Crystal	Symmetry	Case	lab value	Method	Remark	Theoretical E_gap [eV]
FeGaI₆	Cm, No. 8	at 1 GPa	-	HSE06+D3	-	1.86
3R-TaS2	R3m	+1% biaxial strain in the (0001) plane	-	BEEF-vdW	-	0.00
C₄H₅ClN₂O₄	P2₁/c, No. 14	at 4.5 GPa	-	HSE06+D3	-	4.84
TiTeSe₂	Pm, No. 6	+3.6% [100] uniaxial strain, lateral dimensions fixed	-	HSE06+D3(BJ)	-	0.00
Al₃S₄	Cmmm, No. 65	-	-	hybrid DFT (HSE06)	-	0.00
Fe₃Pb₂	R3̄m, No. 166	-	-	DFT (PBEsol)	-	0.00
VCl₃ (vanadium trichloride)	C2/c, No. 15	at 2 GPa	VCl3 (R-3): band gap = 2.08 eV (film, 1 layer, 4.3 K, scanning tunnelling spectroscopy)	HSE06+D3(BJ)	-	2.46
AuAg₈	I4/mmm, No. 139	+1.5% biaxial strain parallel to (001)	-	DFT (LDA)	-	0.00
Cu₃AgNb₄O₁₂	P1, No. 1	at 5 GPa	-	DFT (PBEsol)	-	0.76
Rb₂SrCdSb₂	P4̄m2, No. 115	-	-	DFT (r2SCAN)	-	0.92
Au₂CdGeS₄	Amm2, No. 38	-	-	BEEF-vdW	-	0.00
Mo₂NbSnS₈	Amm2, No. 38	under uniaxial strain of -1.6% in the [001] direction	-	HSE12	-	0.00
C₅H₁₀N₁₀S₂	P1̄, No. 2	-	-	HSE06+D3(BJ)	-	2.20
γ-lead tetragermanate	-	-	-	DFT (r2SCAN)	-	4.34
SnS (stannous sulfide)	Cmcm, No. 63	using the ZnS cell parameters	unstrained SnS (Pnma): band gap = 1.1 eV	rVV10	-	0.00
YSe (yttrium monoselenide)	Fm3̄m, No. 225	using the YPo cell parameters	-	hybrid DFT (HSE06)	-	0.00
Rb₂MgMnF₆	P4/mmm, No. 123	+1% biaxial strain parallel to (001)	-	PBEsol+DMFT	not the ground state	6.96
La₃Cu₂Sn₄	C2/m, No. 12	-2% biaxial strain parallel to (100)	-	HISS	-	0.00
Cs3NaTe4	Immm	+1.6% uniaxial strain along [001], other dimensions held	-	B1WC	-	1.20
ScCuO₃	Pbcm, No. 57	-	-	hybrid DFT (HSE06)	-	2.40
K4AuI2Cl	P-1	-	-	hybrid DFT (HSE06)	-	3.58
MgIn2SeSTe2	Pc	-	-	PBE0+SOC	-	2.30
Mg2GaAl3O8	R3m	-	-	GW (G₀W₀@r²SCAN)	-	6.62
NaBaTiBiO₆	F4̄3m, No. 216	-0.5% biaxial strain parallel to (001)	-	DFT (r2SCAN)	doubtful: two programs disagree under PBEsol	1.21